Within LDA, As1 Nb1 P1 Ta1 (space group Imm2, #44) is found to have a V/N of 16.0 Å3/atom.
Within HSE06, Al1 As2 B2 Sb1 (space group Imm2, #44) is found to have a N(E) within ~0.2 eV of EF of 0.047 states/eV per atom.
Within OFR2, Co1 Ni1 Te4 (space group P2_1/c, #14) (remark: doubtful: it includes the strain energy of another functional's geometry) is found to have a mixing enthalpy with respect to Pa-3 NiTe2 and Pa-3 CoTe2 of -2.719 meV atom⁻¹.
Within MACE-MPA-0 (machine-learned potential), Hf1 Nb1 Si4 W2 (space group Pm, #6) is found to have a lowest ω_opt(Γ) (< 0 if imaginary) of 59.18 cm^-1.
BaMgLi2V2O8 (space group P-3) was studied in HSE06 (remark: without LO-TO splitting), where its highest optical phonon frequency at Γ equals 905 cm^-1.
BiOF (bismuth oxyfluoride) (space group P6_3mc, #186) was studied in r2SCAN+D3(BJ)-ATM, where its lowest ω_opt(Γ) (< 0 if imaginary) equals 54.46 cm^-1, its average ε∞ equals 5.428, its directionally averaged long-wavelength refractive index equals 2.330 and its Δn (ne − no) equals 0.061. Experimentally, BiOF (zavaritskite, P4/nmm) has a refractive index of 2.213 (at 589 nm).
Ba1 Ca1 N4 (space group C2, #5) was studied in PET-OMat-S (machine-learned potential), where its lowest ω_opt(Γ) (< 0 if imaginary) equals 112.3 cm^-1.
Ca1 Cu4 In1 (space group F-43m, #216) (+1.5% uniaxial strain along [001]) was studied in HSE06, where its calculated band gap equals 0.00 eV.
In1 Sb2 Zr1 (space group Amm2, #38) was studied in LDA (remark: doubtful: it includes the strain energy of another functional's geometry), where its formation energy from the elements equals -0.39 eV/atom.
coesite (silica) (+1% biaxial strain in the (010) plane) was studied in PET-OMat-S+D3(BJ) (machine-learned potential), where its V/N equals 11.8 Å3/atom. In experiments on unstrained SiO2 (C2/c), the volume is 11.38 Å³/atom (diffraction).
Within PET-OMAD-S (machine-learned potential), Cd1 Se4 Zn3 (space group R3m, #160) (+2.4% biaxial strain in the (11-20) plane) is found to have a lowest ω_opt(Γ) (< 0 if imaginary) of 35.53 cm^-1.
Within PET-OMat-S (machine-learned potential), Ag3 Cu1 Se6 Si2 (space group P1, #1) is found to have a V/N of 24.4 Å3/atom.